Simulation summary

Formula, Space group, System, Method, Remark, Maximum zone-center phonon frequency (no LO-TO splitting) [cm-1], experiment
strontium diphosphate (Sr2P2O7), C2/m, +3.38% shear strain between [001] and [010], r2SCAN+D4, without LO-TO splitting, 1109, -
InAl5AsSb5, P3m1, -, PBEsol, without LO-TO splitting, 354, -
La3LuO6, P3m1, -, r²SCAN, without LO-TO splitting, 552, -
LaCoSi, P4/nmm, -, PBEsol, without LO-TO splitting, 363, -
CdGa2GeAs4, I-42m, on the lattice of CdGa2SnAs4, r²SCAN, without LO-TO splitting, 244, -
CaSn2, Cmcm, -, HSE06, without LO-TO splitting, 205, -
ZnVGe, P4/nmm, -, PBEsol, without LO-TO splitting, 310, -
beta-tin, -, +0.8% biaxial strain in the (100) plane, PBEsol, without LO-TO splitting, 136, "unstrained Sn (beta-Sn, body-centred tetragonal, I41/amd): highest zone-centre phonon 125.1 cm⁻¹ (300 K, Raman scattering)"